DFT results

Compound; Space group; System; Functional; Remark; Result; experiment
Cd3 Pb1 S2 Se2; #1; P1 atomic arrangement with 50% mixed pairs; hybrid DFT (HSE06); doubtful: it includes the strain energy of another functional's geometry; relative energy taking the Cm atomic ordering with 64% unlike-species pairs as zero 16.46 meV atom⁻¹; -
AgI3; R-3m; at 3 GPa; SCAN; -; theoretical bandgap energy 0.00 eV; -
Ca2 Cl6 Pb1; #162; under biaxial strain of +0.75% in the (0001) plane; PET-OMAD-S+D3(BJ) (machine-learned potential); -; mean atomic volume 27.0 Å^3/atom; -
C14H8S2; P21/c; -; HSE06+D3(BJ); -; theoretical bandgap energy 3.42 eV; optical gap 3.25 eV (powder, absorption edge in diffuse reflectance)
I3 In1 K1; #146; -; evGW0@r2SCAN; -; theoretical bandgap energy 2.26 eV; -
B1 P1; #194; under biaxial strain of +0.75% in the (0001) plane; r2SCAN+rVV10; -; CBM effective mass 0.45 m₀; unstrained B1 P1 (zincblende, F-43m): electron mass 0.67 m_e (300 K)
stannite Cu₂CdGeTe₄; -; (001)-plane biaxial strain: +2.4%, cell clamped out of plane; hybrid DFT (HSE06); -; "theoretical direct gap Eg,dir 0.591 eV; energy difference ΔE with respect to the unstrained lattice 10.52 meV atom⁻¹; average of the two in-plane principal stresses (tension taken as positive) 2.339 GPa"; -
Y2Ge3Si2; C2/m; -; PET-OMat-S (machine-learned potential); -; minimum optical phonon frequency ω_min at the Γ point (imaginary modes negative) 88.92 cm-1; -
vacancy-ordered double perovskite Rb₂PdBr₆; #225; -; HSE12; -; theoretical bandgap energy 1.56 eV; -
CH₂N₄; #1; -; HSE12s; -; "theoretical direct gap Eg,dir 7.008 eV; reciprocal of the direction-averaged inverse hole effective mass 3.388 m₀"; -
UFe4Si4; I4/m; +2.4% biaxial strain in the (001) plane; MS0; not the ground state; total magnetic moment per atom 0.37 μ_B/atom; -
Ag2 Ge1 O3; #9; -; DFT-PBEsol; doubtful; reciprocal of the direction-averaged inverse hole effective mass 4.404 m₀; -
MnAu2Sn; Fm-3m; +0.75% uniaxial strain along [111]; MS1; -; "density of states within about 0.2 eV of the Fermi energy 0.253 states/eV per atom; average Fermi velocity 9.502 10⁵ m/s; spin polarization near EF -34.09 %; maximum atom-resolved spin moment 4.165 μ_B"; -
Cu4 Mg1 Ti3; #166; -; SevenNet-0 (machine-learned potential); -; minimum optical phonon frequency ω_min at the Γ point (imaginary modes negative) 69.47 cm-1; -
Cr4 Hf2 Mo1 Ta1; #47; -; MACE-MPA-0 (machine-learned potential); -; bulk modulus B0 148 GPa; -
Ca2 Cu1 P2 Pd1; #187; under biaxial strain of +1% in the (0001) plane; hybrid DFT (HSE06); -; density of states within about 0.2 eV of the Fermi energy 0.142 states/eV per atom; -
Bi5 Ge1 S5; #12; -; PET-OMat-S (machine-learned potential); -; ΔEf -0.13 eV per atom; -
Al1 Au1; #11; uniaxially strained by +1.5% along [001], zero transverse strain; DFT (r2SCAN); -; "mean nearest-neighbour (NN) spacing 2.609 Å; minimum first-shell distance around Au 2.596 Å; longest Au bond length in the first coordination shell 3.332 Å"; -
WCr2PtC; P4/mmm; on the lattice of WCr2PtN; WC; -; theoretical bandgap energy 0.00 eV; -
NaCuI6; P-1; on the lattice of NaAuI6; hybrid DFT (HSE06); -; "theoretical direct gap Eg,dir 0.937 eV; polycrystalline shear modulus in the Voigt-Reuss-Hill approximation 2.36 GPa; Hill-averaged Young's modulus 5.83 GPa; VRH Poisson's ratio 0.235; longitudinal wave velocity of the polycrystalline aggregate 1.361 km/s; shear sound speed (polycrystalline) 0.801 km/s"; -
Hf1 Re2 S3 Se2 Te1; #8; under biaxial strain of -2.4% in the (001) plane; rev-vdW-DF2; -; mean atomic volume 19.8 Å^3/atom; -
C1 Ga1 Mn1 Ta1; #187; -; DFT-PBEsol; -; total magnetic moment per atom 0.16 μ_B/atom; -
Nb5 W2; #166; -; PET-OMat-S (machine-learned potential); -; mean atomic volume 17.6 Å^3/atom; -
ordered Mg₀.₅Zn₀.₅PbTe₂; #156; lattice parameters set to MgHg₂ZnTe₄ values; DFT (r2SCAN); -; "mean nearest-neighbour (NN) spacing 2.718 Å; avg. NN distance at the Pb site (4 neighbors) 2.986 Å"; -
Be2 Hg1 Se5 Zn2; #160; -0.75% [11-20] uniaxial strain; DFT (r2SCAN); -; "lattice parameter a 3.921 Å; cell length c 49.05 Å; density 5.708 g/cm^3; mean nearest-neighbour (NN) spacing 2.350 Å; minimum first-shell distance around Hg 2.598 Å; longest Hg bond length in the first coordination shell 2.620 Å"; -
C₂₂H₂₄Te₄; #2; -; r2SCAN+D3(BJ); -; "density 2.338 g/cm^3; mean nearest-neighbour (NN) spacing 1.233 Å; lattice parameter a 6.896 Å; unit cell dimension b 9.699 Å; cell length c 17.07 Å; avg. NN distance at the Te site (2 neighbors) 2.102 Å"; -
PbCdSn2Se4; P2/m; -; DFT-PBEsol; -; ΔEf -0.46 eV per atom; -
UPt4Cd; F-43m; -; PET-OMat-S (machine-learned potential); not the ground state; ΔEf -0.60 eV per atom; -
At1 Br2 I1; #36; -; PET-MAD-S 1.6+D3(BJ) (machine-learned potential); doubtful: it relaxed to a cell whose proportions differ from the given one's by over 8%; mean atomic volume 41.5 Å^3/atom; -
Ge3 Mo5; #140; +0.75% [001] uniaxial strain; HISS; -; theoretical bandgap energy 0.00 eV; unstrained Ge3 Mo5 (I4/mcm): band gap 0 eV (metallic, no gap)
Al1 S4 Sr1 V1; #125; -; DFT (r2SCAN); doubtful; reciprocal of the direction-averaged inverse hole effective mass 2.911 m₀; -
Al2 La6 N1 O1; #225; under biaxial strain of -3% in the (110) plane; MACE-MPA-0 (machine-learned potential); -; "energy difference ΔE with respect to the unstrained lattice 18.17 meV atom⁻¹; average of the two in-plane principal stresses (tension taken as positive) -3.900 GPa"; -